DFT results

At the DFT-PBE level, the (110) facet of K3GaP2 (C2/c) (21.8 Å thick film) shows a calculated band gap of 1.1 eV. According to RPBE, rock-salt silver(I) chloride has a calculated band gap of 1.1 eV. When AgCl (Fm-3m) is measured, the band gap is 3.2 eV (rock-salt, 300 K, indirect). At the PET-OMAD-S (machine-learned potential) level, the (010) surface of PdAuSn8 (C222) (11.6 Å film) shows a surface energy of 0.4 J m-2. According to r2SCAN+rVV10, the (001) surface of B20 NiSi (P213) (8.9 Å film) (remark: doubtful: it includes the strain energy of another functional's geometry) has a surface energy of 1.2 J m-2. According to DFT-PBEsol, the (11-20) facet of ThCd2 (P6/mmm) (10.0 Å thick film) (remark: doubtful) has a density of electronic states g(E) within roughly 0.2 eV on either side of the Fermi level of 0.989 states/eV per atom. According to DFT-r2SCAN, ScAl3N4 (P3m1) has a cell volume per atom of 11 Å3/atom. At the HSE06@PBE level, the (10-10) facet of wurtzite magnesium sulphide (P6_3mc) (10.5 Å thick film) shows a calculated smallest direct gap of 4.297 eV. According to DFT-PBE, InGa4Sb5 (R3m) has a lattice constant a of 4.459 Å, a unit cell dimension c of 54.56 Å, a ρ_calc of 5.317 g/cm^3, an average nearest-neighbor distance of 2.705 Å and a shortest interatomic distance d_min of 2.687 Å. According to DFT-PBEsol, the (11-20) surface of BiSb (R3m) (8.9 Å film) has an electron affinity (EA) of 4.2 eV. According to DFT-PBE, the (010) facet of Pb3HgSeTe3 (Amm2) (18.2 Å thick film) has an IP of 4.5 eV. According to DFT (LDA), As substituting for S in spinel CuTi2S4 (Fd-3m) (12.5% As) (remark: doubtful) has a density of electronic states g(E) within roughly 0.4 eV on either side of the Fermi level of 0.394 states/eV per atom. According to DFT-r2SCAN, Cs3BiAs2F18 (P-3) has a cell volume per atom of 17 Å3/atom. According to PET-MAD-S 1.6 (machine-learned potential), the (110) facet of MgAg2La (Fm-3m) (7.6 Å thick film) has a surface energy of 0.8 J m-2. According to DFT-PBE, Cl at the O position (Cl_O) (next to 1 Fe and 3 In) in In2MnFeO6 (P-6m2) (16.7% Cl doping) (remark: not the ground state; doubtful) has a lattice constant a of 3.411 Å, a unit cell dimension c of 14.85 Å and an atomic volume change ΔΩ/Ω_0 of 23.47 %. According to PET-MAD-S 1.6 (machine-learned potential), AgAl (P-6m2) has a cell volume per atom of 17 Å3/atom. In the lab, AgAl (R-3m) shows a volume of 17.18 Å³/atom (diffraction). According to WC, the (001) facet of tetragonal moly disilicide (15.7 Å thick film) has a calculated band gap of 0.0 eV.